Computed values

compound; symmetry; case; experiment; theory; remark; result
Ni₃B (010) surface; Pnma; no spin; -; r2SCAN+rVV10; -; work function 4.37 eV
Pt₄Ta (110) surface; I4/m; -; -; r²SCAN; -; surface energy 2.17 J/m2
SnRh₂U; Pnma; -; -; r²SCAN; -; volume 18.9 Å³/atom
WFe₂O₆; P4₂/mnm; -; -; r2SCAN+U; -; formation energy -1.91 eV/atom
Ge₂SbTe₄; C2/m; interstitial hydrogen (Hᵢ); -; r2SCAN+rVV10; -; "binding energy of one added H atom -0.52 eV; volume that one added H atom takes up 17.4 Å³; change of the cell's net moment with one H atom added 0.00 μB"
Pt3Sn2; Pnma; -; -; r²SCAN; -; volume 18.7 Å³/atom
α-Pt₂Si (001) surface; -; -; -; r²SCAN; -; surface energy 1.53 J/m2
ZnDyRbTe₃; Cmcm; -; -; HSE06; 4f levels left out; calculated band gap 2.12 eV
BaAc5Se8; I-4; -; -; r2SCAN+rVV10; -; formation energy -2.37 eV/atom
Ta₅ZrC₅ (101) surface; C2/m; -; -; r²SCAN; -; work function 3.64 eV
SnPbTe₂; P4/mmm; -; -; the study of doping limits (r2SCAN+rVV10, against HSE06's band edges); -; "n-type doping limit below the conduction-band bottom 0.38 eV; p-type doping limit above the valence-band top -0.83 eV"
BaCN₂; R3̄m; -; BaCN2 (orthorhombic, Pn21a or Pnma): density = 3.11 g/cm³ (single crystal, X-ray density, X-ray diffraction); HSE06; -; "calculated least direct gap 5.06 eV; calculated band gap with spin-orbit coupling 3.98 eV; density 3.60 g/cm³; energy above competing phases -476 meV/atom"
Pd₆MnNb; P4/mmm; -; -; r²SCAN; -; "shear modulus 72 GPa; Young's modulus 190 GPa"
MgBiYSe₄; P2/m; -; -; HSE06; -; calculated band gap 1.67 eV
SnCd₂SiP₄; I4̄; substitutional palladium impurity at the tin site (PdSn); -; the study of a defect (r2SCAN, against HSE06's band edges); -; defect's formation energy in mid-gap, under the growth that favours it 2.43 eV
ordered Mg₀.₂₅Zn₀.₇₅Te; I4̄2m; -; Mg0.25Zn0.75Te (alloy, F-43m): band gap = 2.4 eV (UV-vis-NIR transmittance); DD-RSH-CAM with spin-orbit coupling; -; calculated band gap 2.67 eV
Sn₂Cd₂As₃P; C2; -; -; a search for surface states (r2SCAN+rVV10); may differ on a face or cut of like energy; "calculated reach of empty surface states into the gap 0.00 eV; calculated reach of filled surface states into the gap 0.00 eV; calculated part of the gap that surface states fill 0.00 eV"
HgAgO₂; C2/m; -; -; r²SCAN; -; "density 9.29 g/cm³; energy above competing phases 26 meV/atom; cohesive energy 2.49 eV/atom; states at Fermi level 0.11 per eV per atom"
KLaPdO3; C2/m; neutral O vacancy; -; r²SCAN; -; change of the net moment by a vacancy 0.00 μB
ZrTiMo; Imma; (112) surface; -; r²SCAN; -; surface energy 2.23 J/m2
FeKSiO₄; P31c; -; -; HSE06; -; volume 15.6 Å³/atom
Y₂CTe (213̄0) surface; P6₃/mmc; -; -; r²SCAN; -; surface energy 0.90 J/m2
V₂Ba₂O₇; P1̄; -; band gap = 3.09 eV (powder, UV-visible absorption edge); r2SCAN+U; -; calculated least direct gap 3.97 eV
Co2Si-type Ni₂Ge (210) surface; -; no spin; -; r²SCAN; -; work function 4.87 eV